Computed values

DFT-HSE06 run on Li₄HoSc₃Se₈ (R3̄m) (remark: 4f levels left out) finished: calculated band gap = 2.09 eV
DFT-HSE06 run on Cu₄CrSe₄ (I4̄2m) finished: calculated band gap = 0.00 eV
DFT-HSE06 run on NaLa₂RhO₆ (P2₁/c) finished: calculated band gap = 1.29 eV
DFT-r2SCAN run on Ra₂Sn (Fm3̄m) finished: calculated band gap = 0.19 eV
DFT-HSE06 run on La2NiSiI2 (P3m1) finished: calculated band gap = 0.53 eV
DFT-HSE06 run on KTlIn2Cl8 (I-4) finished: calculated band gap = 4.62 eV
DFT-HSE06 run on pyrochlore Y2Ti2O7 (Fd-3m) finished: calculated band gap = 4.50 eV
DFT-HSE06 run on CsK₃Tl₂Br₆ (C2/m) finished: calculated band gap = 4.54 eV
DFT-HSE06 run on MgBeO₂ (Pna2₁) finished: calculated band gap = 6.55 eV
DFT-HSE06 run on Cs₂NaPbP₂ (Ibam) finished: calculated band gap = 0.00 eV
DFT-HSE06 run on BiO2 (C2/c) finished: calculated band gap = 2.35 eV; vs experimental value: optical gap 2.0 eV (at an unstated temperature)
DFT-HSE06 run on CsBiNb₂O₇ (Pmc2₁) finished: calculated band gap = 3.96 eV
DFT-HSE06 run on K3Ti8O17 (Cm) finished: calculated band gap = 1.31 eV
DFT-HSE06 run on C₁₅H₁₀N₂S (P1̄) finished: calculated band gap = 3.39 eV
DFT-HSE06 run on Rb₂LiInAs₂ (Ibam) finished: calculated band gap = 1.45 eV
DFT-HSE06 run on Tl₂Se₅ (C2/m) finished: calculated band gap = 0.75 eV
DFT-HSE06 run on Li2SrZrCl8 (P-1) finished: calculated band gap = 4.41 eV
DFT-HSE06 run on MnPd₂Te₂ (Ibam) finished: calculated band gap = 0.00 eV
DFT-r2SCAN run on W2MnFe5B2 (P4/mbm) finished: calculated band gap = 0.00 eV
DFT-HSE06 run on CsScP2Se4S3 (C2) finished: calculated band gap = 2.47 eV
DFT-HSE06 run on Cr2ReO6 (P42/mnm) finished: calculated band gap = 1.37 eV
DFT-HSE06 run on Y₄SeS₂ (R3̄m) finished: calculated band gap = 0.00 eV
DFT-HSE06 run on Sr₂InGaTe₅ (Cmc2₁) finished: calculated band gap = 1.09 eV
r2SCAN+rVV10 run on Cs₂HfAt₆ (Fm3̄m) finished: calculated band gap = 2.00 eV